First-principles data

crystal & symmetry & functional & remark & calculated Eg [eV] & observed \\
\hline
chalcopyrite magnesium silicon phosphide & - & HSE06 & - & 2.00 & band gap 2.34 eV (chalcopyrite, UV-vis-NIR transmittance) \\
GaHoO3 & Pnma, orthorhombic & HSE06 & 4f levels left out & 5.81 & - \\
SiNCl & Pca2_1, orthorhombic & optB86b-vdW & - & 5.36 & - \\
kesterite ZnAg2GeS4 & - & HSE06 & - & 2.15 & ZnAg2GeS4 (tetragonal, I-42m): band gap 2.5 eV \\
CaSmAlO4 & I4mm & r²SCAN & 4f levels left out & 3.81 & - \\
Mg2SrN2 & P-3m1, trigonal & HSE06 & - & 2.95 & - \\
NaRbO & P4/nmm, tetragonal & HSE06 & - & 3.81 & - \\
NaSi2N3 & Cmc2_1, orthorhombic & HSE06 & - & 5.77 & - \\
Ta2Se9 & P-1 & HSE06 & - & 1.21 & - \\
Ti2HfN4 & Cmcm, orthorhombic & HSE06 & - & 0.00 & - \\
GaInSeS2 & Cmc2_1, orthorhombic & HSE06 & - & 2.37 & - \\
Ge2Se3 & P-3m1, trigonal & rev-vdW-DF2 & - & 0.00 & Ge2Se3 (amorphous): optical gap 1.8 eV \\